Calculated properties

Tl4BaI6 (I4/mmm) by r2SCAN+rVV10 -> average volume per atom 39.7 Å^3/atom
ZrTa<sub>2</sub>NbB<sub>4</sub> (Pmm2) by r2SCAN -> average volume per atom 11.8 Å^3/atom
NiSe<sub>6</sub>Br<sub>2</sub> (P-1) by r2SCAN+rVV10 -> average volume per atom 26.0 Å^3/atom
K2BeCl4 (I-42m) by r2SCAN+rVV10 -> average volume per atom 26.3 Å^3/atom
MoCoP (P4/nmm) by r2SCAN -> average volume per atom 12.1 Å^3/atom
Pb2MgUO6 (R3) by r2SCAN -> average volume per atom 14.2 Å^3/atom
In<sub>2</sub>Sb<sub>2</sub>Te<sub>3</sub>Se<sub>2</sub> (R-3m) by r2SCAN+rVV10 -> average volume per atom 31.5 Å^3/atom
LuYPtAg (F-43m) by r2SCAN -> average volume per atom 21.4 Å^3/atom
BiAuBr<sub>6</sub> (P-1) by r2SCAN+rVV10 -> average volume per atom 33.0 Å^3/atom
Au2BeGaPb (P4/nmm) by r2SCAN -> average volume per atom 18.9 Å^3/atom
LuIrGe (Pnma) by r2SCAN -> average volume per atom 17.8 Å^3/atom [experimental value: volume 17.65 Å³/atom (diffraction)]
tetradymite-type Bi<sub>2</sub>Te<sub>2</sub>Se by rev-vdW-DF2 -> average volume per atom 33.2 Å^3/atom
NaOsAlH6 (P312) by r2SCAN+rVV10 -> average volume per atom 9.8 Å^3/atom
YHg<sub>2</sub>Pb (P4/mmm) by r2SCAN -> average volume per atom 24.9 Å^3/atom
Zr<sub>3</sub>ReOs<sub>2</sub>Sn<sub>3</sub> (P-62m) by r2SCAN -> average volume per atom 19.1 Å^3/atom
gamma′-vanadium(V) oxide (Pnma) by r2SCAN -> average volume per atom 13.0 Å^3/atom [experimental value: V2O5 (Pmmn): volume 12.91 Å³/atom (diffraction)]
LiLuMgN<sub>2</sub> (P2/m) by r2SCAN -> average volume per atom 11.5 Å^3/atom
Nd<sub>2</sub>Ti<sub>2</sub>O<sub>5</sub>Se<sub>2</sub> (C2/m) by r2SCAN -> average volume per atom 19.5 Å^3/atom
LiNbN<sub>2</sub> (Pnma) by r2SCAN -> average volume per atom 11.8 Å^3/atom
ZnAl (R-3m) by r2SCAN -> average volume per atom 15.1 Å^3/atom
Bi<sub>2</sub>ZrO<sub>4</sub>Cl<sub>2</sub> (P4/mmm) by r2SCAN+rVV10 -> average volume per atom 18.0 Å^3/atom
CaMgIn<sub>4</sub>Sn<sub>2</sub> (P4/mmm) by r2SCAN -> average volume per atom 25.4 Å^3/atom
demicheleite-(Cl) (BiSCl) (Pnma) by HSE06+D3 -> average volume per atom 24.5 Å^3/atom [experimental value: volume 25.79 Å³/atom (diffraction)]
NiBi<sub>6</sub>I (C2/m) by r2SCAN+rVV10 -> average volume per atom 33.6 Å^3/atom
CsCdNbTe4 (I-4) by r2SCAN -> average volume per atom 40.8 Å^3/atom
sulfur hexachloride (R-3) by r2SCAN+rVV10 -> average volume per atom 23.4 Å^3/atom
RaPoO<sub>3</sub> (P2<sub>1</sub>/c) by r2SCAN+rVV10 -> average volume per atom 17.8 Å^3/atom
Th<sub>2</sub>Cd<sub>17</sub> (R-3m) by r2SCAN -> average volume per atom 22.3 Å^3/atom
Ba2LuTaO6 (Fm-3m) by HSE06 -> average volume per atom 14.7 Å^3/atom
Li2CaN2 (I4/mmm) by r2SCAN -> average volume per atom 9.6 Å^3/atom
potassium hexafluorobismuthate (R-3) by r2SCAN -> average volume per atom 19.1 Å^3/atom [experimental value: KBiF6 (P-4c2): volume 17.33 Å³/atom (diffraction)]
scheelite-type silver pertechnetate by r2SCAN -> average volume per atom 13.5 Å^3/atom [experimental value: volume 13.84 Å³/atom (100 K, diffraction)]